When rhombohedral LuSc3Ga2Al2O12 (R3) (+2.4% uniaxial strain along [0001]) is calculated with r2SCANh, the computed smallest direct gap is 5.771 eV. When orthorhombic Ba3ZrTi2O9 (Amm2) is calculated with PBEsol+U, the computed smallest direct gap is 2.574 eV. When K2NiF4-type Sr2SnO4 (I4/mmm) (+1% biaxial strain in the (001) plane) is calculated with DFT (PBEsol), the computed smallest direct gap is 3.098 eV. Experimentally, unstrained Sr2SnO4 (Cmce) has an optical gap of 4.6 eV (roughly, at an unstated temperature, by optical absorption). When tetragonal Sr3HfTi2O9 (P4/mmm) (+2.4% uniaxial strain along [001], other dimensions held) is calculated with DFT (PBEsol), the computed smallest direct gap is 2.001 eV. When CsCu2Br3 (Cmcm) is calculated with revPBE, the computed smallest direct gap is 1.718 eV. As measured, it has an optical gap of 3.89 eV (powder, photoluminescence excitation peak at room temperature). When trigonal Mg3S2Se (P3m1) is calculated with HSEsol, the computed smallest direct gap is 3.790 eV. We ran DFT (PBEsol) on monoclinic HfTiO4 (C2/m) (+3% uniaxial strain along [010], other dimensions held) and found that its computed smallest direct gap is 2.867 eV. When ScZnAlO4 (R3m) (-0.75% biaxial strain in the (0001) plane) is calculated with DFT (PBE), the computed smallest direct gap is 3.562 eV. When trigonal Mg2ZnO3 (P3m1) (-2.4% biaxial strain in the (0001) plane) is calculated with r2SCAN meta-GGA, the computed smallest direct gap is 2.538 eV. We ran LAK on Li2SnWO6 (P4/m) (at 5 GPa) and found that its computed smallest direct gap is 3.334 eV. We ran HSEsol on monoclinic Sc2GeSiO7 (Cm) (on the lattice of Y2GeSiO7) and found that its computed smallest direct gap is 5.935 eV. When a sheet of InGaSe2 is calculated with r2SCAN meta-GGA, the computed smallest direct gap is 2.018 eV. We ran GW (G0W0 from LDA) on cubic CsPbCl3 (Pm-3m) and found that its computed smallest direct gap is 3.213 eV. We ran HSE06@PBE on rhombohedral InSbS3 (R3m) and found that its computed smallest direct gap is 1.166 eV. We ran GW (G0W0 from PBE) on rhombohedral Al2AsSb (R3m) and found that its computed smallest direct gap is 1.154 eV. When a nanosheet of HgI2 is calculated with r2SCAN meta-GGA, the computed smallest direct gap is 2.211 eV.